Simulation summary

compound & symmetry & system & expt. & method & remark & result \\
\hline
YAgSb2 (yttrium silver antimonide) & P4/nmm & - & - & DFT-PBE & - & mean atomic volume 24.6 Å^3/atom \\
CaF2 & Fm-3m & at 4 GPa & CaF2 (fluorite, Fm-3m) at ambient pressure: smallest direct gap = 11.7 eV (single crystal, Γ15-Γ1 interband transition, above exciton peak, reflection spectra) & DFT-PBE & - & calculated minimum direct band gap 7.633 eV \\
Lu & P63/mmc & -2% uniaxial strain along [0001] & - & WC & - & density of states within about 0.2 eV of the Fermi energy 1.494 states/eV per atom; mean carrier speed at the Fermi energy 3.575 10⁵ m/s \\
InAl2PAs2 & P3m1 & - & - & GW (G₀W₀@PBE) & - & calculated E_gap 1.44 eV \\
rocksalt ZnO & Fm-3m & - & ZnO (P63mc): highest zone-centre phonon = 552 cm⁻¹ (the silent B1 mode, at 10 K, by inelastic neutron scattering, on a single crystal) & DFT-PBE & without LO-TO splitting & highest phonon wavenumber at q = 0 (without LO–TO splitting) 211 cm⁻¹ \\
Heusler TiNi2Sn & - & at a pressure of 6 GPa & - & PET-OMAD-S (machine-learned potential) & - & isotropic shear modulus μ (Hill approximation) 45.53 GPa; Young's modulus (Voigt–Reuss–Hill average) 126.3 GPa; C11 210.0 GPa; C12 175.7 GPa; C44 85.40 GPa; Poisson's ratio (Voigt–Reuss–Hill average) 0.388 \\
L11 PtCu & R-3m & - & - & DFT-r2SCAN & - & density of states within about 0.2 eV of the Fermi energy 0.388 states/eV per atom; mean carrier speed at the Fermi energy 8.032 10⁵ m/s \\
K2HBr & P4/mmm & - & - & HSE06@PBE & - & calculated E_gap 4.21 eV \\
LiBeP (lithium beryllium phosphide) & P4/nmm & - & - & GW (G₀W₀@PBE) & - & calculated minimum direct band gap 2.322 eV \\
zincblende ZnS & F-43m & (001) plane strained biaxially by -1.5% & unstrained ZnS (zincblende, F-43m): electron mass = 0.3 m_e (298 K) & DFT-r2SCAN & - & electron effective mass m* 0.20 m₀ \\
BeTe (beryllium telluride) & F-43m & - & - & TASK & - & harmonic mean of the directional hole effective masses 0.283 m₀ \\
rocksalt YS & Fm-3m & - & volume = 20.65 Å³/atom (diffraction) & DFT-PBEsol & - & mean atomic volume 20.3 Å^3/atom \\